monoclinic Bi3SbTe6 (space group Pm), biaxially strained by +1.5% in the (001) plane by PBE+D3(BJ) => average volume per atom 34 Å³/atom
tetragonal hafnium molybdenum sulfide HfMoS5 (space group I4mm) by PET-MAD-S 1.6 (machine-learned potential) => average volume per atom 35 Å³/atom
rhombohedral ordered In0.5Al0.5N (space group R-3m) by vdW-DF-cx => average volume per atom 10 Å³/atom
tetragonal zirconium titanium niobium nitride ZrTiNbN3 (space group I4mm), biaxially strained by -0.5% in the (001) plane by PBE => average volume per atom 11 Å³/atom
zircon-type ScPO4 (space group I41/amd), +0.5% biaxial strain in the (001) plane by PBEsol => average volume per atom 11 Å³/atom; vs lab value: unstrained ScPO4 (I41/amd): volume = 10.43 Å³/atom (diffraction)
orthorhombic ordered W0.5Mo1.5N (space group Imm2) by PBE => average volume per atom 12 Å³/atom
SiO2 (space group Pna21) by MACE-MPA-0 (machine-learned potential) => average volume per atom 16 Å³/atom; vs lab value: SiO2 (P3221): volume = 12.56 Å³/atom (diffraction)
trigonal Hg6S2Se3Te (space group P3m1), biaxially strained by -2% in the (0001) plane by r2SCAN => average volume per atom 29 Å³/atom